Within r2SCAN meta-GGA, antifluorite Rb2S (Fm-3m) (under an applied pressure of 2 GPa) is found to have a computed band gap of 2.55 eV.
ordered In0.75Ga0.25N (R-3m) was studied in LAK, where its V/N equals 12.1 Å3/atom.
YScGaN3 (P3m1) (lattice parameters set to YScInN3 values) was studied in DFT-LDA, where its effective mass of electrons equals 0.38 m_0.
rocksalt SnAs (Fm-3m) (under an applied pressure of 3 GPa) was studied in r2SCAN meta-GGA, where its electron-phonon coupling constant λ equals 0.455 and its conduction-electron mean free path at 300 K equals 13.06 nm. When SnAs (Fm-3m) at ambient pressure is measured, the electron–phonon coupling constant is 0.62 (by McMillan's formula, from transport and heat capacity measurements).
ordered In0.5Al0.5P (P3m1) was studied in DFT (PBEsol), where its θ_D from elastic constants equals 369.9 K.
CaMoO4 (I4_1/a) (lattice parameters set to SrMoO4 values) was studied in DFT-LDA, where its effective mass of electrons equals 2.19 m_0.
Within PBEsol on HSE06 bands + SOC, zincblende SiC is found to have a 300 K electron mobility averaged over x, y and z of 2070 cm²/Vs, a mean μ_e in the strained plane at 300 K of 2070 cm²/Vs, an out-of-plane component of the electron mobility μ_n under in-plane strain (300 K) of 2070 cm²/Vs, a one-third of the trace of the hole mobility tensor at 300 K of 167.5 cm²/Vs, an average hole mobility in the strained plane at 300 K of 167.5 cm²/Vs and a hole mobility μ_h normal to the plane of strain at 300 K of 167.5 cm²/Vs. In experiments on SiC (F-43m), the electron mobility is 980 cm²/(V s) (cubic (β), single crystal, 300 K, high purity) and the hole mobility is 50 cm²/(V s) (β (cubic)).
Within Tersoff (force field), ZnO (-0.8% equibiaxial strain in (0001)) is found to have an E_strain of 1.049 meV atom⁻¹ and a mean biaxial stress (tension positive) of -1.797 GPa.
zinc-blende ZnS (F-43m) (+2.4% biaxial strain in the (001) plane) was studied in DFT (PBE) (remark: without LO-TO splitting), where its maximum zone-center phonon frequency (no LO-TO splitting) equals 256 1/cm. As measured, unstrained ZnS (F-43m) has a highest zone-centre phonon of 277.5 cm⁻¹ (16 K, Raman scattering).
Within DFT (PBEsol), AuCu3-type YIn3 is found to have a length of lattice vector a of 4.565 Å, a density of 7.562 g/cm^3, a mean nearest-neighbor separation of 3.228 Å, a smallest first-neighbour distance of yttrium of 3.228 Å and a d_max from Y to its first coordination shell of 3.228 Å. In the lab, it shows a = 4.594 Å (300 K, X-ray diffraction).
Within r2SCAN meta-GGA, MoWN2 (P-6m2) is found to have a minimum optical phonon frequency ω_min at the Γ point (imaginary modes negative) of 117.2 1/cm.
Ga2ScInN4 (R-3m) was studied in DFT (PBEsol), where its V/N equals 10.6 Å3/atom.
TaSi3C4 (P3m1) was studied in PET-OMAD-S (machine-learned potential), where its compression modulus equals 207 GPa.
ordered In0.5Al0.5N (R3m) (+1.6% equibiaxial strain in (0001)) was studied in r2SCAN meta-GGA, where its hole effective mass (harmonic mean over directions) equals 0.406 m_0, its E_strain equals 6.854 meV atom⁻¹ and its mean biaxial stress (tension positive) equals 5.348 GPa.
Within DFT (PBEsol), ordered In0.5Ga0.5N (R3m) (-0.5% uniaxial deformation along [0001]) is found to have a length of lattice vector a of 3.351 Å, a lattice parameter c of 16.44 Å, a density of 6.622 g/cm^3, a mean nearest-neighbor separation of 1.990 Å, a smallest first-neighbour distance of nitrogen of 1.918 Å and a d_max from N to its first coordination shell of 2.157 Å.
Within r2SCAN+D3(BJ), ordered Rb0.25Na0.75Br (Pm-3m) (remark: doubtful: it includes the strain energy of another functional's geometry) is found to have an E_f of -1.93 eV/atom.